DFT results

crystal & space group & system & theory & volume per atom [Å3/atom] & measured \\
\hline
Hf2ZrTi2N5 & I4/mmm & +1.5% biaxial strain in the (001) plane & PBEsol & 11.0 & - \\
α-AgSbS2 & C2/c, No. 15 & - & PET-OMAD-S (machine-learned potential) & 22.1 & volume 23.17 Å³/atom (diffraction) \\